Ta₂O₅ (Cmmm) by DFT-LDA -> volume 13.5 Å³ per atom [experiment: Ta2O5 (Pmmm): volume = 12.73 Å³/atom (diffraction)]
InMn₂B₂ (Cmmm) by r²SCAN -> volume 10.3 Å³ per atom
Ga₂TiMg (P4/mmm), +0.8% uniaxial strain along [001] by DFT-LDA -> volume 15.7 Å³ per atom
ordered MgCl₀.₅I₁.₅ (Pm) by DFT-LDA -> volume 30.1 Å³ per atom
Zn₃Cd₂S₂Se₃ (R3m) by HSE -> volume 24.1 Å³ per atom
YNiZnSi2 (I-4m2) by LAK -> volume 16.1 Å³ per atom
ordered GeS₁.₅Se₀.₅ (Pm) by r²SCAN+rVV10 -> volume 20.6 Å³ per atom
Co₂Ru₂YLaB₄ (C222), +0.75% uniaxial strain along [100] by r²SCAN -> volume 14.0 Å³ per atom